Simulation summary

Within LDA, the Pb₂ZrTiO₆ (010) surface (space group Amm2, No. 38) (film thickness 12.0 Å) (remark: doubtful: it includes the strain energy of another functional's geometry) is found to have an E_surf of 0.96 J/m^2.
Within r2SCAN, the MnCoAlSi (110) surface (space group F4̄3m, No. 216) (film thickness 7.9 Å) (remark: doubtful) is found to have a work function φ of 4.79 eV.
Within PBE, a slab cut parallel to the (010) plane of Li₂Ga (approximately 9 Å thick, with Zn on the outermost Li sites) is found to have a work function φ of 4.17 eV.
Within MS2, Pb incorporated on the Sb sublattice (Pb_Sb) in schafarzikite-type ZnSb₂O₄ (substitution level 1/8) is found to have a maximum spin magnetic moment on a single atom of 0.226 Bohr magnetons.
Within LDA, the Cd₃S₂Se (112̄0) surface (space group P3̄m1, No. 164) (film thickness 7.7 Å) is found to have an electron affinity χ of 5.23 eV.
Within PBE, the Pt₃S₂Se₄ (010) surface (space group C2/m, No. 12) (film thickness 5.6 Å) (remark: doubtful) is found to have a N(E) within ~0.2 eV of EF of 0.392 states/eV per atom.
Within SevenNet-0 (machine-learned potential), Si₂Sb₃AsO₁₄ (space group P3, No. 143) is found to have an isotropic shear modulus μ (Hill approximation) of 22.68 GPa, a Young's modulus (Voigt–Reuss–Hill average) of 59.22 GPa, a highest Γ-point phonon frequency of the simulation cell of 945.1 cm-1, a Poisson's ratio (Hill) of 0.305, a polycrystalline longitudinal elastic wave velocity vl of 4.469 km/s and an isotropic aggregate VS of 2.366 km/s.
Within r2SCAN, the MoPt2-type VNi₂ (001) surface (film thickness 15.0 Å) (remark: doubtful: it includes the strain energy of another functional's geometry) is found to have an E_surf of 2.98 J/m^2.
Within HSE06, P incorporated on the Te sublattice (P_Te) in a sheet of BiSbSe₂Te (substitution level 1/7) (remark: doubtful) is found to have a net spin magnetisation per cell of 1 Bohr magnetons.
Within HSE06@PBE, the MgZnO₂ (110) surface (space group P4/mmm, No. 123) (film thickness 4.2 Å) is found to have a theoretical energy gap of 2.92 eV. In the lab, Mg0.5Zn0.5O (alloy) shows a band gap of 4.5 eV (film).
Within PBE, a (11-20) film of HgIn (about 7 Å thick, with Tl for the outermost Hg) is found to have a work function φ of 3.70 eV.
A freestanding sheet of HAlS₂ was studied in PBEsol, where its electron affinity χ equals 3.52 eV.
Within r2SCAN+D3(BJ), K₆Si₂O₇ (space group P2₁/c, No. 14) is found to have a theoretical width of the largest electronic gap close to EF of 4.261 eV and a theoretical energy gap between occupied and unoccupied states of 4.261 eV.
the In₃Ga₂ (100) surface (space group I4/mmm, No. 139) (film thickness 6.9 Å) was studied in PBE, where its work function φ equals 4.14 eV.
MnNiP (space group P6̄2m, No. 189) was studied in LDA, where its N(E) within ~0.4 eV of EF equals 0.701 states/eV per atom and its maximum spin magnetic moment on a single atom equals 2.215 Bohr magnetons.
Within r2SCAN, the WTiO₄ (100) surface (space group Imm2, No. 44) (film thickness 4.0 Å) is found to have a maximum spin magnetic moment on a single atom of 1.090 Bohr magnetons.
the Sc₂Pt₃Si₂ (010) surface (space group Pbam, No. 55) (film thickness 8.7 Å) was studied in PBEsol, where its theoretical energy gap equals 0.00 eV.
the half-Heusler LiCdAs (110) surface (film thickness 6.7 Å) was studied in PBEsol+D3(BJ), where its ionization potential equals 4.35 eV.
the SnGeTe₂ (010) surface (space group Cm, No. 8) (film thickness 12.9 Å) was studied in r2SCAN, where its E_surf equals 0.25 J/m^2.
wurtzite ZnS (space group P63mc) was studied in PBE, where its total (electronic + ionic) dielectric constant equals 9.2. When ZnS (phase not stated) is measured, the static permittivity is 8.37 (298 K, at 10 kHz).
Within PBE, In incorporated on the Hg sublattice (In_Hg) (site 1 of 4) in MgHg₄S₅ (space group Cm, No. 8) (substitution level 1/12) is found to have a ΔE_sub of -0.72 eV.
P incorporated on the O sublattice (P_O) (site 1 of 3) in a sheet of MoO₃ (16.7% P doping) was studied in PBEsol, where its theoretical energy gap between occupied and unoccupied states equals 0.000 eV.
Ti₂NbN₃ (space group Immm, No. 71) was studied in PET-OMat-S (machine-learned potential), where its volume per atom equals 10.1 Å³/atom.
the hcp Li (0001) surface (film thickness 10.2 Å) was studied in PBE, where its work function φ equals 3.37 eV. As measured, Li (bcc, Im-3m) has a work function of 2.93 eV (298 K).
Cl incorporated on the Se sublattice (Cl_Se) (site 3 of 3) in a sheet of Ta₂PdSe₆ (16.7% Cl doping) was studied in PBEsol, where its unit-cell parameter a equals 3.289 Å, its b lattice parameter equals 18.71 Å, its thickness d from the bottommost to the topmost atom equals 3.918 Å, its ⟨dNN⟩ (dopant site, 3-fold coordination) equals 2.648 Å and its ΔA_atom/A_atom equals -1.945 %.
Within PET-OMat-S+D3(BJ) (machine-learned potential), InGaSeTe (space group P3m1, No. 156) is found to have an isotropic shear modulus μ (Hill approximation) of 15.29 GPa, a Young's modulus (Voigt–Reuss–Hill average) of 38.77 GPa, an elastic tensor component C11 of 65.29 GPa, an elastic tensor component C12 of 21.12 GPa, an elastic tensor component C13 of 11.38 GPa and an elastic tensor component C33 of 41.16 GPa.
Sb incorporated on the Si sublattice (Sb_Si) in stishovite (SiO₂) (substitution level 1/8) was studied in PBE, where its unit-cell parameter a equals 4.356 Å, its unit cell dimension c equals 2.777 Å, its ⟨dNN⟩ (dopant site, 6-fold coordination) equals 2.052 Å and its per-atom volume change ΔV/V0 equals 9.102 %.
Within PBEsol, MgLa₆Al (space group P4/mmm, No. 123) is found to have a unit-cell parameter a of 4.949 Å and a unit cell dimension c of 9.910 Å.
Within PBE, AgCrS₂ (space group R3m, No. 160) is found to have a maximum spin magnetic moment on a single atom of 2.712 Bohr magnetons. In the lab, it shows an ordered moment of 2.66 μB (for Cr, at 1.5 K, by neutron diffraction, on a powder).
A neutral Te monovacancy (V_Te) (site 1 of 4) in BiSbSTe₂ (space group P1, No. 1) (30 atoms/cell) was studied in LDA, where its theoretical width of the largest electronic gap close to EF equals 0.402 eV and its theoretical energy gap between occupied and unoccupied states equals 0.402 eV.
The (100) surface of SrIn2Al2 (space group Imm2) (7.1 Å film) was studied in r2SCAN+rVV10, where its theoretical energy gap equals 0.00 eV.
Within r2SCAN+D3(BJ), the (0001) surface of hexagonal diamond (C) (12.5 Å slab, dangling bonds saturated with H) is found to have an electron affinity χ of 0.43 eV.